Simulation summary

* PdAg3 (P6_3/mmc): HSE06 (remark: doubtful: it includes the strain energy of another functional's geometry) ΔH_f -0.10 eV atom⁻¹
* ordered Sb2S1.5Te1.5 (Cm): B3LYP theoretical band gap 1.18 eV
* LiPbTeF (P4/nmm): PBEsol ΔH_f -1.32 eV atom⁻¹
* Pt2AuAl (P4/mmm): PBEsol (remark: without LO-TO splitting) highest-frequency Γ mode without LO–TO splitting 353 1/cm
* VMoSe4 (Cm): optB88-vdW (remark: doubtful: it includes the strain energy of another functional's geometry) ΔH_f -0.65 eV atom⁻¹
* ordered Zn0.4Cd0.6S0.6Se0.4 (Imm2): vdW-DF2 theoretical direct band gap 0.872 eV
* Pb3Sn2SeTe4 (Cm): PBEsol (remark: doubtful: it relaxed to a cell whose proportions differ from the given one's by over 8%) ΔH_f -0.37 eV atom⁻¹
* NbRuMo4 (Cmmm): r2SCAN compression modulus 259 GPa
* MgB2GeO6 (R-3): TM E_onset (α = 10 μm⁻¹) 5.881 eV, reflectivity at 589 nm 9.073 %, 589 nm refractive index 1.862, absorption index k at 589 nm 0.000, 193 nm refractive index 2.246, absorption index k at 193 nm 0.297
* SPF3 (Pnma): HSE06+BSE lowest direct exciton binding energy 2.325 eV
* In3SnBi (P2_1/m): PBEsol (remark: doubtful) density of states within about 0.2 eV of the Fermi energy 0.394 states/eV per atom
* BiS (C2/m), at 3 GPa: rev-vdW-DF2 mean atomic volume 23.8 Å3/atom
* Al4SiC4 (P6_3mc), -2% biaxial strain in the (0001) plane: r2SCAN harmonic average of the effective mass of holes over crystal directions 1.033 m0, total energy per atom referenced to zero strain 14.54 meV per atom, direction-averaged in-plane stress σ_ip (positive for tension) -10.79 GPa
* W2B3 (Cmcm): LDA+SOC density of states within about 0.2 eV of the Fermi energy 0.389 states/eV per atom
* LiFeI4 (P2/m), spins alternating (100) planes: r2SCAN+rVV10 (remark: doubtful: a label or description may not fit the structure that was computed) maximum site-projected spin moment 3.782 μB, relative energy vs. the run started from ferromagnetic order -18.82 meV per Fe atom
* TiS3 (P21/m), +5.4% shear strain between [100] and [010]: r2SCAN theoretical direct band gap 0.330 eV; vs experimental value: unstrained TiS3 (P21/m): band gap = 0.9 eV (77 K, photocurrent spectroscopy)
* Zr2AuAl3 (R-3m): r2SCAN a-axis lattice constant 5.342 Å, unit cell dimension c 12.85 Å, mass per unit volume 7.222 g cm⁻³, mean NN distance 2.795 Å
* Rb2CaPbBr6 (Fm-3m): HSE06 theoretical direct band gap 4.643 eV, harmonic average of the effective mass of holes over crystal directions 1.169 m0
* CH4N2Se (Pmc2_1), +5.4% shear strain between [100] and [001]: rVV10 total energy per atom referenced to zero strain 0.139 meV per atom, shear stress 0.052 GPa
* L10 CoPt (P4/mmm), +1.12% shear strain between [100] and [001]: r2SCAN+SOC theoretical band gap 0.00 eV; vs experimental value: unstrained CoPt (phase not stated): band gap = 0 eV (metallic, no gap)
* Mg2SnS4 (I-42m), +1.2% biaxial strain in the (100) plane: PBEsol mean atomic volume 25.1 Å3/atom
* NiRhAl2 (Fm-3m): r2SCAN mass per unit volume 7.096 g cm⁻³, mean NN distance 2.540 Å, a-axis lattice constant 5.865 Å, mean bond length between the Rh site and its 8 nearest neighbours 2.540 Å
* SrZrN2 (I-42d): PBEsol electron effective mass 0.55 m0
* Cd5ZnS2Te4 (Cm): TPSSh theoretical direct band gap 1.280 eV